At the SevenNet-0 (machine-learned potential) level, Zr₃Cu₄Pb₂ (P6̄2m) shows a shear modulus (Hill average) of 18.14 GPa, a Young's modulus (Hill average) of 51.09 GPa, an elastic constant C11 of 104.3 GPa, an elastic constant C12 of 86.16 GPa, an elastic constant C13 of 85.00 GPa and an elastic constant C33 of 111.7 GPa. According to DFT (PBE), InAl₄P₃As₂ (R3m) has a hole mass (harmonic mean over directions) of 0.299 m_e. When GaSb (F-43m) is measured, the shear modulus is 34.2 GPa (isotropic average of measured elastic constants). When GaSb (zincblende, F-43m) is measured, the Young's modulus is 88 GPa (isotropic polycrystal average). At the PET-OMat-S (machine-learned potential) level, wurtzite GaSb (P63mc) shows a shear modulus (Hill average) of 27.36 GPa, a Young's modulus (Hill average) of 67.85 GPa, an elastic constant C11 of 82.72 GPa, an elastic constant C12 of 28.69 GPa, an elastic constant C13 of 18.88 GPa and an elastic constant C33 of 92.87 GPa. At the r2SCAN meta-GGA level, InBNSb (R3m) shows a density of states within about 0.2 eV of the Fermi level of 0.115 states/eV per atom. According to PET-MAD-S 1.6 (machine-learned potential), MgZnO₂ (P3̄m1) (ε_[112̄0] = +2.4%, uniaxial) has a volume of 9.6 Å³ per atom. At the r2SCAN+rVV10 level, Y₃BiO₄Se₂ (Amm2) (biaxial ε_∥ = -0.5%, (010) plane) shows a hole mass (harmonic mean over directions) of 0.644 m_e, an energy relative to the unstrained cell of 0.694 meV/atom and a mean in-plane stress, positive in tension of -0.940 GPa. According to DFT (PBE), Li₂NbBiO₆ (R3̄) has a calculated smallest direct gap of 1.762 eV. According to r2SCAN meta-GGA, PtNiGe2 (Pmc21) has a density of states within about 0.2 eV of the Fermi level of 0.261 states/eV per atom. According to PBE+D3(BJ), Na₂Cd₃Te₄ (P4̄3m) has a volume of 33.0 Å³ per atom. At the DFT (PBE) level, a sheet of Ge4Te3S (+2.4% biaxial strain in its plane) shows an energy relative to the unstrained cell of 6.694 meV/atom and a mean in-plane stress, positive in tension of 1.010 N/m. According to DFT-LDA, CsCl-type TiRu has a density of states within about 0.2 eV of the Fermi level of 0.271 states/eV per atom. According to r2SCAN meta-GGA, Na₄MnF₇ (I4̄m2) has a net magnetic moment of 0.00 μB per atom.